Simulation summary

gamma-CuTi-type TiAg / PET-OMAD-S (machine-learned potential) / volume per atom: 16.5 Å^3/atom [experiment: TiAg (P4/mmm): volume 17.17 Å³/atom (diffraction)]
cubic Sc2RuCu (space group Fm-3m) / PET-OMAD-S (machine-learned potential) / longitudinal acoustic velocity (polycrystalline average): 5.157 km s⁻¹ / polycrystalline shear wave velocity: 2.529 km s⁻¹ / θ_D^el: 334.8 K